Compound & Symmetry & System & measured & Method & Calculated band gap [eV] \\
\hline
SbS2 & C2/m & -1% biaxial strain in the (001) plane & - & HSE06+D3(BJ) & 1.0 \\
K3La2TbS6 & C2/m & - & - & HSE & 3.4 \\
TeSeO6 & R-3 & - & - & GW (G0W0@HSE06) & 3.3 \\
ordered Mg0.5Zn0.5S0.75Te0.25 & R3m & -0.75% biaxial strain in the (0001) plane & - & M05 & 2.2 \\
ordered Ba2Si0.5Ge0.5O4 & Pmn2_1 & at 8 GPa & - & DFT-LDA & 4.8 \\
chalcopyrite magnesium silicon arsenide & - & -2% biaxial strain in the (110) plane & unstrained MgSiAs2 (I-42d): optical gap 1.83 eV (at an unstated temperature) & HSE & 1.7 \\
Rb2H2Te & C2/c & +1.6% biaxial strain in the (100) plane & - & DD-RSH-CAM & 5.0 \\
Ta2NbAsP2 & Amm2 & -3% uniaxial strain along [001] & - & GGA-PBEsol & 0.0 \\
Ba3La3AlGa2Si3 & C2 & on the lattice of Ca3La3AlGa2Si3 & - & r2SCAN+SOC & 0.0 \\
AuAg4In & P2/m & - & - & HSE & 0.0 \\
ilmenite-type cadmium metastannate & - & +2.4% biaxial strain in the (10-10) plane, other dimensions held & unstrained CdSnO3 (ilmenite, R-3): band gap 3.07 eV & HSE & 2.5 \\
ZrSnS2Te2 & P3m1 & +1.5% uniaxial strain along [11-20], other dimensions held & - & HISS & 0.0 \\
ZrCuGa2 & P4/mmm & at 1.5 GPa & - & HISS & 0.0 \\
PbRhCl6 & R-3m & - & - & HSE & 0.0 \\
zinc-blende magnesium monoxide & - & - & MgO (Fm-3m): band gap 7.7 eV (direct, optical) & HSE & 5.2 \\
ordered Ca2CdSb0.5As0.5Bi & Cm & on the lattice of Ca4Zn2SbAsBi2 & - & GW (G0W0@r2SCAN) & 1.0 \\